{"formula": "SrCuSb", "sg": "P63/mmc", "case": "+2% biaxial strain in the (0001) plane", "xc": "vdW-DF2", "volume [Å³ per atom]": 30}
{"formula": "MnNiC2O6", "sg": "R-3", "xc": "optB88-vdW+U", "maximum local spin moment [μ_B]": 4.619}
{"formula": "ordered Sn0.3Si0.7", "sg": "I-4m2", "case": "+1.5% uniaxial strain along [001]", "xc": "PBEsol", "volume [Å³ per atom]": 24}
{"formula": "YMn6Ga6", "sg": "Immm", "xc": "PBE", "maximum local spin moment [μ_B]": 2.120}
{"formula": "InGa2As2Sb", "sg": "I-4m2", "xc": "PBEsol", "lowest optical phonon frequency at Γ (imaginary shown as negative) [cm^-1]": 53.67}
{"formula": "copper indium telluride", "sg": "R3m", "expt.": "CuInTe2 (I-42d): volume = 29.33 Å³/atom (diffraction)", "xc": "PET-MAD-S 1.6 (machine-learned potential)", "volume [Å³ per atom]": 30}
{"formula": "InScO3", "sg": "R3c", "xc": "PBE", "remark": "without LO-TO splitting", "highest Γ-point phonon frequency [cm^-1]": 606}
{"formula": "TiSn3S4Se4", "sg": "Cm", "xc": "r²SCAN", "lattice parameter along the a axis [Å]": 12.64, "cell length b [Å]": 7.569, "lattice constant c [Å]": 7.395, "density [g/cm3]": 4.744, "mean distance to the closest neighbouring atom [Å]": 2.552, "lattice angle β of the conventional cell [deg]": 123.0}
{"formula": "Rb2AgSb", "sg": "Cmcm", "case": "+0.8% biaxial strain in the (100) plane", "xc": "PET-OMat-S (machine-learned potential)", "volume [Å³ per atom]": 40}
{"formula": "Y3VAu5", "sg": "R-3", "xc": "PBE", "maximum local spin moment [μ_B]": 2.200}
{"formula": "Li2TaNbO6", "sg": "Amm2", "case": "+3% biaxial strain in the (100) plane", "xc": "PBE", "remark": "doubtful", "electron effective mass m* [m₀]": 2.89}
{"formula": "MnFeCoNi5", "sg": "Pmm2", "case": "+1% biaxial strain in the (001) plane", "xc": "MEAM (force field)", "energy relative to the unstrained structure [meV atom⁻¹]": 1.681, "average in-plane stress (σxx + σyy)/2 (tensile > 0) [GPa]": 2.349}